Formula & Symmetry & Theory & Result & measured \\
\hline
germania (GeO$_{2}$) & C2/m & r2SCAN & lowest q = 0 optical phonon frequency ν$_{opt}$ (minus sign if imaginary) 146.7 cm⁻¹; orientation-averaged phonon thermal conductivity at 300 K 31.78 W m⁻¹ K⁻¹; average κ$_{L}$ at 300 K (isotopically pure) 33.01 W m⁻¹ K⁻¹ & GeO2 (P42/mnm): thermal conductivity = 52.9 W/(m K) (film, 1100 nm, along c, 300 K, time-domain thermoreflectance) \\
Al$_{3}$Co$_{2}$Ag & P4/mmm & PBEsol+DMFT & largest persistent d-electron local moment in the paramagnet 0.213 μB; largest equal-time local magnetic moment of any d shell 1.318 μB; mass enhancement m*/m 1.388 & - \\
Ru$_{3}$WTaTi & P3m1 & optB86b-vdW & near-Fermi-level density of states (DOS, window half-width ≈ 0.2 eV) 1.242 states/eV per atom & - \\
ordered Rb₁.₅K₀.₅S & P-4m2 & BLYP & average high-frequency dielectric constant 3.111; zero-frequency electronic refractive index (directional average) 1.764; refractive index difference n$_{e}$ − n$_{o}$ 0.000 & - \\